Within r²SCAN, a neutral cesium vacancy defect in Cs2O in No. 166 (supercell size: 36 atoms) is found to have a calculated maximum gap around the Fermi energy of 0.818 eV and a calculated HOMO-LUMO energy gap ΔEHL of 0.000 eV. Measurements on Cs2O (R-3m) find a band gap of 2.1 eV (n-type, approximate). A carbon atom occupying a nitrogen lattice site (next to 1 Al and 3 In) in InAl2N3 in No. 186 (substituted fraction x = 1/18) was studied in PBE, where its calculated maximum gap around the Fermi energy equals 1.061 eV and its calculated HOMO-LUMO energy gap ΔEHL equals 0.000 eV. Within HSEsol, Ge2Si3 in No. 44 is found to have a calculated maximum gap around the Fermi energy of 0.881 eV and a calculated HOMO-LUMO energy gap ΔEHL of 0.881 eV. Zn substituting for Al in AlF3 in Pm-3m (11.1% Zn) was studied in PBE, where its calculated maximum gap around the Fermi energy equals 7.144 eV and its calculated HOMO-LUMO energy gap ΔEHL equals 0.000 eV. When undoped AlF3 (R-3c) is measured, the band gap is 11.0 eV (approximate value). A neutral Si-on-Ge antisite in SiGe in Pmna (under -3% of biaxial strain in the (001) plane, 32-atom cell) was studied in PBE0 (remark: doubtful), where its calculated maximum gap around the Fermi energy equals 1.333 eV and its calculated HOMO-LUMO energy gap ΔEHL equals 1.333 eV. In the lab, Si0.5Ge0.5 (alloy, amorphous) shows an optical gap of 1.45 eV (film, hydrogenated a-Si,Ge:H, about 50 at.% Ge, glow discharge, Tauc plot). Within r2SCAN+D3(BJ), In8TeSSe6 in No. 160 is found to have a calculated maximum gap around the Fermi energy of 0.853 eV and a calculated HOMO-LUMO energy gap ΔEHL of 0.853 eV. Within HSE06, α-TeO2 in No. 92 is found to have a calculated maximum gap around the Fermi energy of 4.208 eV and a calculated HOMO-LUMO energy gap ΔEHL of 4.208 eV. When TeO2 (P41212) is measured, the optical gap is 3.75 eV (α). An iron atom occupying a nickel lattice site in NiO in No. 166 ((0001)-oriented, in-plane biaxial strain of -3%, 1 of 14 sites doped) was studied in PBE (remark: doubtful: the moment doesn't fit the electron count, so bands are partly filled on this k-mesh), where its calculated maximum gap around the Fermi energy equals 0.866 eV and its calculated HOMO-LUMO energy gap ΔEHL equals 0.000 eV. As measured, undoped NiO (R-3m) has a band gap of 4.0 eV (powder, O K-edge x-ray emission and absorption). Fe substituting for Sn (next to 3 S and 3 Se) in a sheet of Sn3S2Se4 (1 in 9) was studied in HSE06 (remark: doubtful), where its calculated maximum gap around the Fermi energy equals 1.399 eV. Within PBEsol, an ultrathin sheet of SnPtTeSSe2 is found to have a calculated maximum gap around the Fermi energy of 0.921 eV and a calculated HOMO-LUMO energy gap ΔEHL of 0.921 eV. Within PW91, a neutral oxygen vacancy defect (site 4 of 5) in Pb2TiSnO6 in No. 25 (supercell size: 30 atoms) is found to have a calculated maximum gap around the Fermi energy of 1.555 eV and a calculated HOMO-LUMO energy gap ΔEHL of 1.555 eV. Mg2Cd2Se3Te in P3m1 was studied in HSEsol, where its calculated maximum gap around the Fermi energy equals 1.694 eV and its calculated HOMO-LUMO energy gap ΔEHL equals 1.694 eV. Within B3LYP, MgZnO2 in No. 8 is found to have a calculated maximum gap around the Fermi energy of 3.857 eV and a calculated HOMO-LUMO energy gap ΔEHL of 3.857 eV. As measured, Mg0.5Zn0.5O (alloy) has a band gap of 4.5 eV (film, metastable solid solution). Within r2SCAN+rVV10, InI in No. 63 is found to have a calculated maximum gap around the Fermi energy of 1.473 eV and a calculated HOMO-LUMO energy gap ΔEHL of 1.473 eV. A sulfur atom occupying a tellurium lattice site in 2H-WTe2 in No. 194 (substituted fraction x = 1/16) was studied in PBE0@PBE, where its calculated maximum gap around the Fermi energy equals 1.781 eV and its calculated HOMO-LUMO energy gap ΔEHL equals 1.781 eV. Experimentally, WTe2 (Pmn21) has a band gap of 0.07 eV (nanostructure, 1 layer, micro-focus laser ARPES at 30-40 K). HfZrO4 in No. 11 was studied in PBE, where its calculated maximum gap around the Fermi energy equals 4.346 eV and its calculated HOMO-LUMO energy gap ΔEHL equals 4.346 eV.